Calculated properties

Within GGA-PBEsol, AlN8ScY6 (P2/m, #10) (+0.5% uniaxial strain along [100]) is found to have an energy relative to the unstrained cell of 0.250 meV/atom and a uniaxial stress, positive in tension of 1.307 GPa. Within WC, BaO6SrZr2 (I-42m, #121) is found to have a theoretical smallest direct gap of 3.448 eV. zinc-blende aluminum phosphide (F-43m, #216) was studied in r2SCAN+D4, where its bulk modulus equals 93 GPa. In the lab, it shows a bulk modulus of 95 GPa. CeHfN2 (P4/mmm, #123) was studied in LDA (VWN), where its density of states within about 0.2 eV of the Fermi level equals 0.692 states/eV per atom and its mean Fermi velocity equals 4.100 10⁵ m/s. Ga2NP (R3m, #160) (-2.4% uniaxial strain along [0001], other dimensions held) was studied in GGA-PBE, where its density of states within about 0.2 eV of the Fermi level equals 0.059 states/eV per atom. S2ScTl (P63/mmc, #194) was studied in GGA-PBEsol, where its shear modulus (Hill average) equals 32.18 GPa, its Young's modulus (Hill average) equals 81.28 GPa, its elastic constant C11 equals 97.16 GPa, its elastic constant C12 equals 32.97 GPa and its elastic constant C13 equals 35.35 GPa. Within GGA-PBE, BaO6PbSn2 (P4/mmm, #123) is found to have a theoretical smallest direct gap of 1.847 eV. Within PBEsol+SOC, PbRh (P63/mmc, #194) is found to have a density of states at the Fermi level of 0.368 states/eV per atom and a mean Fermi velocity of 7.091 10⁵ m/s. Within DFT-LDA, Ga2InN6Sc3 (P3m1, #156) (remark: doubtful: it includes the strain energy of another functional's geometry) is found to have an energy of formation of -1.2 eV per atom. Within DFT-LDA, α-nickel(II) sulfide (P63/mmc, #194) is found to have a volume of 13 Å³ per atom. Experiment gives it a volume of 13.71 Å³/atom (300 K, diffraction). Within GGA-PBE, CaIrO3-type Ga2O3 (Cmcm) is found to have an energy relative to the C2/m structure of 284.1 meV/atom. Within GW (G0W0@PBE), sodium chloride (at 4 GPa) is found to have a theoretical band gap of 8.6 eV. When NaCl (Fm-3m) at ambient pressure is measured, the band gap is 8.5 eV. As4Si3 (P63/m, #176) was studied in GGA-PBE, where its volume equals 26 Å³ per atom. Within GFN1-xTB (tight binding), alpha-titanium (+1% biaxial strain in the (0001) plane) is found to have a lowest optical phonon at the zone centre (negative if imaginary) of 154.0 cm⁻¹. Within GGA-PBE, orthorhombic platinum silicide (+2% uniaxial strain along [010]) is found to have a volume of 15 Å³ per atom. In experiments on unstrained PtSi (Pnma), the volume is 14.79 Å³/atom (diffraction). Ge7Se8Sn (Cm, #8) (+0.8% biaxial strain in the (001) plane) was studied in r2SCAN+rVV10, where its energy relative to the unstrained cell equals 0.904 meV/atom and its mean in-plane stress, positive in tension equals 0.724 GPa. AsNb2P (Pc, #7) (at 12 GPa) was studied in GGA-PBE, where its longest distance from As to its first shell of neighbours equals 2.560 Å and its change in volume equals -5.886 %. Within rev-vdW-DF2, FMoP (P-6m2, #187) is found to have a density of states within about 0.2 eV of the Fermi level of 1.049 states/eV per atom. Within optB88-vdW, rhodium is found to have a bulk modulus of 261 GPa. When Rh (Fm-3m) is measured, the bulk modulus is 280.1 GPa (fcc). Within optB88-vdW, NbPO5 (Cc) (on the lattice of NbSbO5) is found to have a mean electron mass of 0.76 electron masses. WMoS4 (P-6m2) (-3% biaxial strain in the (0001) plane) was studied in PBE+D3(BJ), where its strain normal to the (0001) plane equals 1.035 %. LiO6SbZr2 (P4/mmm, #123) was studied in SevenNet-0 (machine-learned potential), where its energy of formation equals -2.3 eV per atom. Within r2SCAN meta-GGA, rock-salt sodium fluoride (Fm-3m, #225) (at 6 GPa) is found to have a volume of 11 Å³ per atom. Experimentally, NaF (Fm-3m) at ambient pressure has a volume of 12.49 Å³/atom (341 K, diffraction). AgH2AlCO5 (Imma, #74) was studied in HSE06@PBE, where its theoretical band gap equals 4.4 eV. Within GGA-PBEsol, CdI2Mg3N2 (Cmm2, #35) (+1.6% uniaxial strain along [010]) is found to have a longest distance from Mg to its first shell of neighbours of 2.054 Å and a mean transverse strain of -0.408 %. CaMgCuO3 (Imm2) (at 12 GPa) was studied in GGA-PBEsol, where its volume equals 10 Å³ per atom. Within WC, Ba2RuNbO6 (P4/mmm) (+2% uniaxial strain along [110]) is found to have a net moment of 0.1 μB per atom. Ge2S5SbV (P3m1, #156) was studied in DFT-LDA, where its net moment equals 0.2 μB per atom. Within DFT-LDA, PbBiFeTiO6 (Imm2) (-1% biaxial strain in the (100) plane) is found to have a largest spin moment on one atom of 4.011 μB. Within MACE-MPA-0 (machine-learned potential), WMoO6 (Cmm2) (-1% uniaxial strain along [100]) is found to have a volume of 15 Å³ per atom. BiNaTe2 (I41/amd, #141) (+2.25% shear strain between [110] and [001]) was studied in MACE-MPA-0 (machine-learned potential) (remark: doubtful: the cells may differ in a second way, such as a distortion that only some of them made, so their differences needn't come from the stated change), where its energy relative to the unstrained cell equals -4.446 meV/atom and its shear stress equals 0.087 GPa. Within r2SCAN meta-GGA, Si3Sn (P-4m2, #115) (+2.25% uniaxial strain along [110]) is found to have a theoretical smallest direct gap of 0.582 eV.